Computed values

Compound & Symmetry & Case & Functional & Remark & Result & measured \\
\hline
LiAg24Sr7F48 & Cmm2 & - & r2SCAN & - & magnetization M 0.0 μ_B/atom & - \\
Mo5ReAsTe7 & P1 & - & r2SCAN & - & magnetization M 0.0 μ_B/atom & - \\
Cs6As2Se7 & P21/m & - & HSE06+D3 & - & theoretical Eg (direct) 1.96 eV; theoretical Eg^SOC 1.86 eV; ρ_calc 4.39 g cm⁻³; signed distance to the hull of all other phases (positive above) 31 meV atom⁻¹ & - \\
AuAlTe2 & I-42d & interstitial H & the study of a defect (r2SCAN+rVV10, against HSE06's band edges) & - & ΔHf of the defect at EF = E_VBM + Eg/2 in its most favorable growth limit 1.49 eV & - \\
AgCd2As6 & I212121 & - & r2SCAN & - & heat of formation 0.0 eV per atom & - \\
Ni(NO3)2(010) surface & P21/c & - & r2SCAN+U+rVV10 & - & specific surface energy 0.5 J/m² & - \\
Sc4W4C7 & R3m & - & r2SCAN & - & bulk modulus B 211 GPa & - \\
HfSiO4 & I41/amd & - & r2SCAN & - & splitting between the lowest and next conduction bands at the conduction band minimum 0.08 eV; closest approach in energy of the top valence band to the next lower band around the VBM 0.18 eV; hole effective mass in the lightest direction 1.85 m_e; effective hole mass mh* along the direction of largest mass 6.11 m_e; absolute VBM offset between spin channels 0.00 eV; separation ΔE between the top valence band and the next lower band at the hole band edge 0.56 eV & - \\
Ag2MgBe3Al2Te8 & P1 & - & r2SCAN+rVV10 & - & average volume per atom 27 A^3/atom & - \\
NaNbO2 & P63/mmc & H_i defect & r2SCAN, against HSE06's band edges & - & donor level below the CBM 0.93 eV; EA − EV 1.63 eV; min(ET − EV, EC − ET) for the deepest defect level 0.93 eV & - \\
ordered ZnTe0.5S0.5(010) surface & Cm & - & r2SCAN & - & specific surface energy 0.3 J/m² & - \\
Ir2CuB(100) surface & Cmcm & - & r2SCAN & - & specific surface energy 2.2 J/m² & - \\
CsAgZrSe2S & Cmcm & - & r2SCAN & - & heat of formation -1.3 eV per atom & - \\
CsLiTiAs2 & I-4m2 & - & r2SCAN+rVV10 & - & ρ_calc 4.21 g cm⁻³; signed distance to the hull of all other phases (positive above) 12 meV atom⁻¹; atomization energy per atom 3.54 eV per atom & - \\
LaNi3Al2 & P4/nmm & - & r2SCAN & - & heat of formation -0.4 eV per atom & - \\
Lu6Os6Ga16Si & Fm-3m & He_i defect & r2SCAN & - & binding energy (BE) of one additional He atom -0.39 eV; relaxation volume of one He interstitial 7.6 Å³; change in total cell magnetisation on addition of one helium atom 0.00 μ_B & - \\
Nb2Si & Fddd & - & r2SCAN & - & mean energy for a set of vacant lattice sites 2.83 eV & - \\
InBr & Cmcm & (201) surface & r2SCAN+rVV10 & - & specific surface energy 0.2 J/m² & - \\
RbCdAs & P63/mmc & - & HSE06 & - & theoretical Eg (direct) 0.41 eV & - \\
As2S3(11-20) surface & P63cm & - & r2SCAN+rVV10 & - & VBM depth below vacuum 5.4 eV & - \\
TaPt5Al & P4/mmm & - & r2SCAN & - & ρ_calc 17.74 g cm⁻³; signed distance to the hull of all other phases (positive above) 4 meV atom⁻¹; atomization energy per atom 6.53 eV per atom; DOS at EF 0.19 per eV per atom & - \\
MnP4O11 & Cmme & - & r2SCAN+U+rVV10 & the magnetic order is undecided & magnetization M 0.3 μ_B/atom & - \\
CsAlMo2O8 & P-3m1 & - & G₀W₀@r2SCAN & - & theoretical fundamental band gap from G₀W₀ 6.83 eV & - \\
Li17Zr9N18 & P3m1 & - & r2SCAN & - & ρ_calc 4.36 g cm⁻³; signed distance to the hull of all other phases (positive above) 32 meV atom⁻¹; atomization energy per atom 5.02 eV per atom; DOS at EF 0.20 per eV per atom & - \\
Sr2Ca3Cr2O7 & Immm & (001) surface & r2SCAN & - & specific surface energy 0.8 J/m² & - \\
FeAl & P21/m & - & r2SCAN & - & maximum local magnetic moment 2.53 μ_B; magnetization 0.00 T; magnitude of the spin polarization at the Fermi level 0.00 %; energy of the lowest non-ferromagnetic order relative to the ferromagnetic state -19 meV per magnetic atom & FeAl (Pm-3m): ordered moment 0 μB (for Fe) \\
Tl2Al(BO3)3 & C2/c & - & DD-r2SCANH with spin-orbit coupling & - & offset of the lowest direct gap above the band gap computed with DD-r²SCANH 0.32 eV & - \\
TaNb2SnC2 & P63/mmc & - & r2SCAN & - & average volume per atom 14 A^3/atom & - \\
SrPbCu16Be7Si7Te32 & P-42m & - & HSEsol & - & ρ_calc 5.74 g cm⁻³; signed distance to the hull of all other phases (positive above) 50 meV atom⁻¹ & - \\
Th3N4 & R-3m & - & r2SCAN & - & ρ_calc 10.50 g cm⁻³; atomization energy per atom 7.12 eV per atom & density 10.5 g/cm³ (rhombohedral, theoretical density) \\
Ba4Ir3Si20 & Pm-3n & - & r2SCAN & - & heat of formation -0.3 eV per atom & - \\
Ba8As2S5 & I4/mmm & - & r2SCAN+rVV10 & - & average volume per atom 36 A^3/atom & - \\